Calculated properties

1. TaVSi6C8 (Pm): PBEsol+DMFT largest long-lived d-shell local moment in the paramagnetic state 0.392 Bohr magnetons, maximum equal-time d-shell moment 1.733 Bohr magnetons, quasiparticle mass enhancement 1/Z 1.194
2. Ni8Co2Rh (C2/m): PBEsol density of states N(E) averaged over approximately E_F ± 0.4 eV 1.343 states/eV per atom, spin polarization near E_F -52.90 %, largest local spin magnetic moment μ_spin 1.727 Bohr magnetons
3. C14H14Cl2N2O4Pt (C2/c), at 6 GPa: HSE06+D3 average volume per atom 8.7 Å3/atom; vs expt.: C14H14Cl2N2O4Pt (C2/c) at ambient pressure: volume 10.99 Å³/atom (150 K, diffraction)
4. C4H12Br4FeP (F-43m), +2% biaxial strain in the (001) plane: rVV10 total magnetic moment per atom 0.23 Bohr magnetons per atom
5. CoP2O6 (P-31m): PBEsol (remark: not the ground state) Hill-averaged shear modulus G_H 111.5 GPa, modulus of elasticity (Hill average) 282.7 GPa, C11 498.4 GPa, C12 185.0 GPa, C13 81.31 GPa, C33 263.3 GPa
6. MgCdCo2Ni2In2 (P-4m2): MS-PBEl density of states N(E) averaged over approximately E_F ± 0.2 eV 0.489 states/eV per atom, spin polarization near E_F -19.00 %, largest local spin magnetic moment μ_spin 1.441 Bohr magnetons
7. Bi2CuK4Rb (R-3m): PBEsol electron effective mass 0.13 m_0
8. Ag2Fe3Ge (R-3m): PET-OMat-S (machine-learned potential) (remark: not the ground state) minimum optical phonon frequency ω_min at the Γ point (imaginary modes negative) 89.59 cm⁻¹
9. Ti3Fe2Co (Cm): MACE-MPA-0 (machine-learned potential) formation energy per atom -0.21 eV per atom
10. CuFeCoSnGe (Pmma), spins up-up-down-down: PBEsol total magnetic moment per atom 0.00 Bohr magnetons per atom
11. Zn3Ni7 (C2/m), spins alternating (010) planes: PBEsol (remark: doubtful: a label or description may not fit the structure that was computed) density of states N(E) averaged over approximately E_F ± 0.4 eV 1.147 states/eV per atom, largest local spin magnetic moment μ_spin 0.256 Bohr magnetons, relative energy E_rel (FM-initialized state taken as zero) 3.29 meV per Ni atom
12. CuH2OCl (Pmma): HSE06 (remark: doubtful: it relaxed to a cell whose proportions differ from the given one's by over 8%) calculated electronic band gap 2.59 eV
13. VZr2HfN4 (C2), no spin: PBEsol average volume per atom 11.0 Å3/atom
14. HfZnLaAs3 (P2_1/m), -1.2% uniaxial strain along [001]: PBEsol density of states N(E) averaged over approximately E_F ± 0.4 eV 0.155 states/eV per atom, E(ε) − E(0) 1.070 meV per atom, uniaxial stress (tension positive) -1.267 GPa
15. hexagonal GaInO3 (P6_3/mmc): HSE06 formation energy per atom -1.84 eV per atom
16. Pt4NbSSe9 (P3m1): rev-vdW-DF2 average volume per atom 21.0 Å3/atom